SnCoPF (P4/mmm)
functional: LDA+U
near-Fermi-level density of states (DOS, window half-width ≈ 0.2 eV): 0.207 states/eV per atom
avg. Fermi velocity v$_F$: 8.931 10⁵ m/s
spin polarization ratio near the Fermi energy: -33.95 %
largest on-site spin moment: 1.909 μB

ScZnAlO$_4$ (R3m), +2% (0001) biaxial strain
functional: rigid-ion Morse (force field)
elastic strain energy: 7.523 meV atom⁻¹
average in-plane normal stress (+ tensile, − compressive): 5.458 GPa

AlNbAs$_2$Cl$_2$ (P2/m), pressure: 2 GPa
functional: PBE+D3(BJ)
theoretical energy band gap: 0.00 eV

In$_2$NP (Pmc2$_1$), +2% [100] uniaxial strain
functional: r2SCAN+rVV10
elastic strain energy: 2.893 meV atom⁻¹
σ$_{uniaxial}$ (tensile > 0): 2.308 GPa

rock-salt NbC (Fm-3m)
functional: SCAN
volume: 11.4 A^3/atom
experiment: volume 11.16 Å³/atom (diffraction)

Ga$_4$P$_2$AsSb (Cm)
functional: GFN1-xTB (tight binding)
volume: 24.3 A^3/atom

YAlO$_3$ (R$\bar{3}$c), -0.5% (0001) biaxial strain
functional: DFT (PBEsol)
volume: 10.0 A^3/atom
experiment: unstrained YAlO3 (P63/mmc): volume 12.34 Å³/atom (diffraction)

Ta$_3$Nb$_2$N$_5$ (Amm2), +0.5% (001) biaxial strain
functional: PET-OMAD-S (machine-learned potential)
volume: 10.7 A^3/atom

fcc Cu, pressure: 7.5 GPa
functional: GFN1-xTB (tight binding)
volume: 12.9 A^3/atom
experiment: Cu (Fm-3m) at ambient pressure: volume 11.81 Å³/atom (diffraction)

Ta$_2$Nb$_3$N$_5$ (C2/m)
functional: DFT (r2SCAN)
d$_{min}$(N–first shell): 2.078 Å
distance from nitrogen to the furthest atom in its first coordination sphere: 2.342 Å

Hf$_2$S$_3$Te (Ima2)
functional: MACE-MPA-0 (machine-learned potential)
VRH shear modulus G: 22.09 GPa
polycrystalline Young's modulus (Hill): 55.06 GPa
Poisson's ratio from the Hill-averaged bulk and shear moduli: 0.246
speed of sound (longitudinal, polycrystalline): 3.218 km/s
v$_t$ (polycrystal): 1.867 km/s
Debye temperature (elastic): 210.0 K

NiF2, sheet
functional: DFT (PBEsol)
net magnetic moment μ: 0.67 μB/atom

InBSb$_2$ (P$\bar{4}$m2), +1.5% [001] uniaxial strain
functional: DFT (r2SCAN)
a: 4.076 Å
lattice parameter c: 6.284 Å
mass density: 5.870 g cm⁻³
mean nearest-neighbor separation: 2.490 Å
d$_{min}$(B–first shell): 2.395 Å
distance from boron to the furthest atom in its first coordination sphere: 2.395 Å

SnSiGe$_2$ (P3m1), -1.5% [11$\bar{2}$0] uniaxial strain
functional: LDA+SOC
near-Fermi-level density of states (DOS, window half-width ≈ 0.2 eV): 0.070 states/eV per atom

Cr$_2$Pd$_3$C (P4$_3$32)
functional: DFT (PBE)
a: 6.817 Å

CdHgZnS3 (Imm2)
functional: DFT (PBEsol)
m$_h$* (harmonic average over directions): 0.198 m₀
VRH shear modulus G: 20.67 GPa
polycrystalline Young's modulus (Hill): 56.15 GPa
Poisson's ratio from the Hill-averaged bulk and shear moduli: 0.358
speed of sound (longitudinal, polycrystalline): 4.051 km/s

MgCrO$_4$ (I4$_1$/amd)
functional: DFT (PBEsol)
wavenumber of the lowest-lying optical phonon at the Brillouin zone centre (negative if imaginary): 68.74 cm-1
ε$_∞$ (isotropic average): 4.191
isotropically averaged refractive index n(λ → ∞): 2.047

NaCl (P6$_3$/mmc), P$\bar{6}$2m before relaxation
functional: DFT (PBE)
formation energy from the elements: -1.77 eV per atom
experiment: NaCl (Fm-3m): formation enthalpy -411 kJ/mol (298 K, thermochemical table)

WSeTe (P$\bar{3}$m1)
functional: HSE03
theoretical energy band gap: 0.95 eV

YSiGeNbO$_8$ (I$\bar{4}$m2)
functional: MACE-MPA-0 (machine-learned potential)
formation energy from the elements: -2.72 eV per atom

Ge$_2$Sn$_3$SiN$_8$ (Pm), +0.75% (100) biaxial strain
functional: DFT (r2SCAN)
remark: doubtful
m$_h$* (harmonic average over directions): 2.086 m₀

β-Mg$_3$As$_2$ (P$\bar{3}$m1)
functional: DFT (PBE)
remark: doubtful: the k-points may have missed a band edge, or a crossing of bands
m$_e$*: 0.08 m₀

Au5Cu3Sn8 (P2/m), +1% uniaxial strain along [001]
functional: DFT (PBEsol)
near-Fermi-level density of states (DOS, window half-width ≈ 0.4 eV): 0.351 states/eV per atom
elastic strain energy: 0.859 meV atom⁻¹
σ$_{uniaxial}$ (tensile > 0): 1.354 GPa

SrAuSi$_3$ (I4mm), +2.25% (001) biaxial strain
functional: PBE+D4
theoretical energy band gap: 0.00 eV
experiment: unstrained SrAuSi3 (I4mm): band gap 0 eV (a metal, no gap)